{"compound": "tetragonal Hf3Ge2", "space_group": "P4/mbm", "system": "Ta_Hf defect (6-fold site), 1 in 18", "method": "DFT-PBEsol", "DOS within ~0.4 eV of E_F [states/eV per atom]": 0.630}
{"compound": "tetragonal AgCu15Al4", "space_group": "P4/mmm", "system": "Ge_Al defect (site 2 of 2), 12.5% Ge", "method": "DFT-r2SCAN", "DOS within ~0.4 eV of E_F [states/eV per atom]": 0.268}
{"compound": "Ba4Mg3Zn", "space_group": "P4/mmm", "method": "DFT-PBEsol", "DOS within ~0.4 eV of E_F [states/eV per atom]": 0.931}
{"compound": "cubic Nb6VAl", "space_group": "Pm-3", "system": "Mo_V defect, 1 in 4", "method": "DFT-PBEsol", "DOS within ~0.4 eV of E_F [states/eV per atom]": 0.987}
{"compound": "Ga3B2P3Sb2", "space_group": "R3m", "system": "Al substituting for Ga (next to 3 P), 8.33% Al", "method": "DFT-r2SCAN", "remark": "doubtful: differences from other cells or methods may come from unequal k-meshes, smearings or other settings", "DOS within ~0.4 eV of E_F [states/eV per atom]": 0.102}
{"compound": "hexagonal SrCu", "space_group": "P6_3/mmc", "system": "Zn_Cu defect (site 2 of 2), 1 in 16", "method": "AM05", "remark": "doubtful", "DOS within ~0.4 eV of E_F [states/eV per atom]": 0.628}
{"compound": "Hf2Ti2Cr3N7", "space_group": "R3m", "system": "As substituting for N (site 6 of 7), 14.3% As", "method": "AM05", "DOS within ~0.4 eV of E_F [states/eV per atom]": 0.439, "spin polarisation of the electronic states near the Fermi level [%]": -7.40, "total spin moment per cell [μB]": 4.866, "maximum atom-resolved spin moment [μB]": 2.312}
{"compound": "orthorhombic La2ScZn3Ga4", "space_group": "C222", "system": "Sn_Zn defect (4-fold site), 1 in 9", "method": "HISS", "DOS within ~0.4 eV of E_F [states/eV per atom]": 0.283}
{"compound": "trigonal TaGe2 (tantalum digermanide)", "space_group": "P3_212", "system": "Bi_Ge defect, 1 in 18", "method": "DFT-HSE06", "DOS within ~0.4 eV of E_F [states/eV per atom]": 0.260}
{"compound": "orthorhombic Ba2CuO3", "space_group": "Immm", "method": "DFT-r2SCAN", "remark": "doubtful: a missing or small moment may come from starting with too little spin, or none", "DOS within ~0.4 eV of E_F [states/eV per atom]": 0.123}
{"compound": "YNiB4", "space_group": "I4/mmm", "system": "C substituting for B (3-fold site), 1 in 16", "method": "DFT-PBEsol", "DOS within ~0.4 eV of E_F [states/eV per atom]": 0.276}
{"compound": "hexagonal ordered W0.8Mo0.2C", "space_group": "P-6m2", "method": "DFT-r2SCAN", "DOS within ~0.4 eV of E_F [states/eV per atom]": 0.162}
{"compound": "trigonal CaCuSn", "space_group": "P31m", "system": "Ca_i^0 defect, 27-atom cell", "method": "DFT-PBEsol", "DOS within ~0.4 eV of E_F [states/eV per atom]": 0.446}
{"compound": "hexagonal Ta2MoN3", "space_group": "P-62m", "system": "V_N^0 defect, 36-atom cell", "method": "HISS", "DOS within ~0.4 eV of E_F [states/eV per atom]": 0.291}
{"compound": "MgWRh6", "space_group": "P4/mmm", "system": "Mo substituting for W, 1 in 4", "method": "SOGGA", "DOS within ~0.4 eV of E_F [states/eV per atom]": 0.869}
{"compound": "Ba3NiO5", "space_group": "I4/mcm", "system": "S substituting for O (next to 6 Ba), 1 in 20", "method": "DFT-HSE06", "DOS within ~0.4 eV of E_F [states/eV per atom]": 0.075, "spin polarisation of the electronic states near the Fermi level [%]": -42.47, "total spin moment per cell [μB]": 16, "maximum atom-resolved spin moment [μB]": 2.109}
{"compound": "hexagonal MnAl2Si", "space_group": "P6_3/mmc", "system": "Sn_Al defect, 1 in 16", "method": "DFT-HSE06", "DOS within ~0.4 eV of E_F [states/eV per atom]": 0.278}
{"compound": "orthorhombic AgCu5Sn2", "space_group": "Pmm2", "system": "Sb_Sn defect (site 2 of 2), 25% Sb", "method": "DFT-PBEsol", "DOS within ~0.4 eV of E_F [states/eV per atom]": 0.244}
{"compound": "C15 ZrMo2", "space_group": "Fd-3m", "system": "V_Zr^0 defect, 24-atom cell", "method": "DFT-HSE06", "DOS within ~0.4 eV of E_F [states/eV per atom]": 0.619}
{"compound": "rhombohedral Y8C3NS4", "space_group": "R-3m", "system": "P_S defect (site 2 of 2), 1 in 8", "method": "DFT-HSE06", "DOS within ~0.4 eV of E_F [states/eV per atom]": 0.087}
{"compound": "Ba2WAlO6", "space_group": "Fm-3m", "system": "Zn substituting for Al, 1 in 4", "method": "DFT (LDA)", "DOS within ~0.4 eV of E_F [states/eV per atom]": 0.398}
{"compound": "tetragonal FeCo4Al5", "space_group": "P4/mmm", "system": "V_Co^0 defect (site 1 of 2), 40-atom cell", "method": "DFT-r2SCAN", "remark": "doubtful", "DOS within ~0.4 eV of E_F [states/eV per atom]": 0.377, "spin polarisation of the electronic states near the Fermi level [%]": -14.69, "total spin moment per cell [μB]": 5.641, "maximum atom-resolved spin moment [μB]": 2.275}
{"compound": "Hf3TiBi4", "space_group": "Pmmn", "system": "neutral Bi-on-Ti antisite, 32-atom cell", "method": "HSE06+D3(BJ)", "DOS within ~0.4 eV of E_F [states/eV per atom]": 0.493}
{"compound": "orthorhombic ordered Ta0.25Nb0.75Mo", "space_group": "Pmmm", "system": "V_Mo^0 defect (next to 4 Nb and 4 Ta), 32-atom cell", "method": "DFT-PBEsol", "DOS within ~0.4 eV of E_F [states/eV per atom]": 0.778}
{"compound": "orthorhombic ZnCrNiO4", "space_group": "Imma", "system": "F_O defect (next to 1 Cr, 2 Ni and 1 Zn), 1 in 16", "method": "DFT-HSE06", "remark": "doubtful: the cell isn't fully relaxed", "DOS within ~0.4 eV of E_F [states/eV per atom]": 0.101, "spin polarisation of the electronic states near the Fermi level [%]": 100, "total spin moment per cell [μB]": 17, "maximum atom-resolved spin moment [μB]": 2.592}
{"compound": "tetragonal TbTiSi", "space_group": "P4/nmm", "method": "r²SCAN+SOC", "remark": "doubtful", "DOS within ~0.4 eV of E_F [states/eV per atom]": 0.878, "maximum atom-resolved spin moment [μB]": 6.000, "highest atom-resolved orbital moment m_L in absolute value [μB]": 0.377, "measured": "ordered moment = 8.5 μB (for Tb, give or take 0.3, at 2 K, by neutron diffraction, on a powder)"}
{"compound": "RuCu3Al6", "space_group": "P3m1", "system": "neutral Cu interstitial, 40-atom cell", "method": "DFT (LDA)", "DOS within ~0.4 eV of E_F [states/eV per atom]": 0.208}
{"compound": "Al2B5N5As2", "space_group": "R3m", "method": "DFT-HSE06", "DOS within ~0.4 eV of E_F [states/eV per atom]": 0.074}
{"compound": "monoclinic Mo3N2", "space_group": "C2/c", "method": "DFT-HSE06", "DOS within ~0.4 eV of E_F [states/eV per atom]": 0.440}
{"compound": "tetragonal MgCu6Si2", "space_group": "P4/mmm", "system": "Mg_i^0 defect, 36-atom cell", "method": "DFT-r2SCAN", "DOS within ~0.4 eV of E_F [states/eV per atom]": 0.266}
{"compound": "TiWSi", "space_group": "Pnma", "system": "Mg substituting for Ti, 1 in 8", "method": "TM", "DOS within ~0.4 eV of E_F [states/eV per atom]": 0.406}
{"compound": "LaSn2Sb", "space_group": "P4/mmm", "method": "mBEEF", "DOS within ~0.4 eV of E_F [states/eV per atom]": 0.586}